| formula | space group | system | method | remark | result | experimental value |
|---|---|---|---|---|---|---|
| KCd<sub>4</sub>P<sub>3</sub> | #166 | +3% equibiaxial strain in (0001), other strain components zero | HSEsol | - | calculated bandgap 0.25 eV | - |
| Zr<sub>3</sub>Fe<sub>2</sub>Si<sub>3</sub> | #63 | - | PBE | - | unit-cell parameter a 3.852 Å; unit-cell parameter b 10.06 Å; lattice parameter c 12.98 Å | - |
| Cd6S5Se | P3m1 | - | PET-MAD-S 1.6 (machine-learned potential) | without LO-TO splitting | highest optical phonon frequency at Γ 299 cm-1 | - |
| Cd<sub>6</sub>S<sub>3</sub>Se<sub>2</sub>Te | #156 | (0001) biaxial strain, ε = -1.5% | PBE | - | unit-cell parameter a 4.259 Å; lattice parameter c 21.51 Å; calculated density 5.190 g cm⁻³; average nearest-neighbor distance ⟨d<sub>NN</sub>⟩ 2.604 Å; shortest Se–X distance (X in the first shell) 2.646 Å; d<sub>max</sub> from Se to its first coordination shell 2.681 Å | - |
| ZrGeO<sub>4</sub> | #119 | (110) biaxial strain, ε = +3% | r²SCAN | - | strain energy E<sub>s</sub> 16.16 meV/atom; mean in-plane stress σ<sub>∥</sub> (positive = tensile) 6.887 GPa | - |
| Pb<sub>2</sub>ZrSnO<sub>6</sub> | #160 | (0001) biaxial strain, ε = -1.6% | GLLB-SC | - | calculated lowest direct bandgap 5.156 eV | - |
| Sc<sub>2</sub>Ge<sub>2</sub>Te<sub>5</sub> | #164 | (0001) biaxial strain, ε = +2% | rev-vdW-DF2 | doubtful | m<sub>e</sub>* 0.87 m₀ | - |
| Cu2ZnSnS4 | I-4 | - | MACE-MPA-0 (machine-learned potential) | - | V/N 20.4 Å³/atom | volume = 20.02 Å³/atom (293 K, diffraction) |
| Ti3InN4 | Pm-3m | - | GFN1-xTB (tight binding) | - | V/N 8.5 Å³/atom | - |
| SbTaC<sub>2</sub> | #156 | - | optB88-vdW | - | N(E) within ~0.4 eV of E<sub>F</sub> 0.244 states/eV per atom | - |
| ordered Si<sub>0.5</sub>Ge<sub>2.5</sub>P<sub>4</sub> | #6 | - | PBEsol | - | mean distance d<sub>avg</sub> of the 3 nearest atoms from the P site 2.340 Å | - |
| alpha-MoSi<sub>2</sub> | - | under uniaxial strain of +2.4% in the [001] direction, other dimensions fixed | PBE | - | lowest zone-centre optic mode frequency (negative when imaginary) 259.7 cm-1 | - |
| LaLuO<sub>3</sub> | #167 | - | PBE | - | orientationally averaged effective hole mass (harmonic average) 0.922 m₀ | - |
| Al<sub>2</sub>PBi | #160 | (11-20) biaxial strain, ε = +0.75% | PBE | - | unit-cell parameter a 4.217 Å; lattice parameter c 20.94 Å; calculated density 4.568 g cm⁻³; average nearest-neighbor distance ⟨d<sub>NN</sub>⟩ 2.497 Å; shortest P–X distance (X in the first shell) 2.398 Å; d<sub>max</sub> from P to its first coordination shell 2.530 Å | - |
| rutile (TiO<sub>2</sub>) | - | uniaxially strained by +1% along [001] | LDA | - | V/N 10.1 Å³/atom | unstrained TiO2 (P42/mnm): volume = 10.41 Å³/atom (diffraction) |
| MnP<sub>2</sub>GeTe<sub>6</sub> | - | nanosheet | PBEsol | - | electron work function 4.37 eV | - |
| ordered InGa<sub>0.5</sub>Al<sub>0.5</sub>O<sub>3</sub> | #146 | - | PBEsol | - | orientationally averaged effective hole mass (harmonic average) 1.658 m₀ | - |
| CsPbBr<sub>3</sub> | #38 | - | PET-OMAD-S (machine-learned potential) | - | V/N 39.1 Å³/atom | CsPbBr3 (Pnma): volume = 39.66 Å³/atom (293 K, diffraction) |
| ordered CoGe<sub>0.5</sub>Si<sub>0.5</sub> | #31 | - | PW91 | - | net magnetization 0.19 μB per atom | - |
| ZrMoN<sub>2</sub> | #187 | (10-10) biaxial strain, ε = +2% | PBEsol | doubtful | average Fermi velocity 2.527 10⁵ m/s | - |
| ordered Ga<sub>0.625</sub>Al<sub>0.375</sub>Se | #156 | - | PBEsol+D3(BJ) | doubtful: it includes the strain energy of another functional's geometry | heat of formation -0.54 eV atom⁻¹ | - |
| Al<sub>3</sub>Fe | #221 | (110) biaxial strain, ε = -1.2% | MEAM (force field) | - | V/N 14.4 Å³/atom | - |
| TaNb<sub>2</sub>CuAl<sub>7</sub> | #8 | - | PBEsol | - | mean distance d<sub>avg</sub> of the 12 nearest atoms from the Nb site 2.809 Å | - |
| ordered Si<sub>0.125</sub>Ge<sub>0.875</sub> | #156 | uniaxially strained by -4.5% along [0001] | LDA | - | V/N 21.2 Å³/atom | - |